DFT results

Crystal; Space group; Case; Functional; Remark; Static permittivity; experiment
monoclinic H2 K1 N1; P21/m, no. 11; -; PBEsol; -; 12.6; -
ZnAl2Se2S2; P2; -; r2SCAN; -; 8.1; -
tetragonal ordered Cs0.5Rb0.5NaS; P4mm, no. 99; -; r2SCAN; -; 8.4; -
double perovskite barium calcium tungsten oxide; Fm-3m, no. 225; -; PBEsol+D3(BJ); -; 36.9; -
tetragonal Ag1 Al3 As2 Te2; P-4m2, no. 115; +1.6% (100) biaxial strain; PBEsol; doubtful; 11.7; -
tetragonal yttrium oxide fluoride; -; under +3% shear between [110] and [001]; r2SCAN; doubtful: the differences between the cells may be largely numerical noise or rounding; 13.6; -
low-pressure magnesium boronitride; -; -; r2SCAN; -; 8.7; -
LiLu2TaO6; P21/c; -; PBEsol; -; 34.0; -
tetragonal Al1 Ge1 Na1 O4; I-4, no. 82; -; PBEsol; -; 6.1; -
scheelite lanthanum orthoniobate; -; +1.6% (001) biaxial strain; r2SCAN; -; 17.0; unstrained LaNbO4 (C2/c): static permittivity 19.3 (powder, microwave dielectric measurement)
wolframite-type GaTaO4; P2/c; +0.5% uniaxial strain along [100]; PBEsol; -; 22.6; -
Mg2Cd2Zn2Se5S; C2; -; PBEsol; doubtful; 9.4; -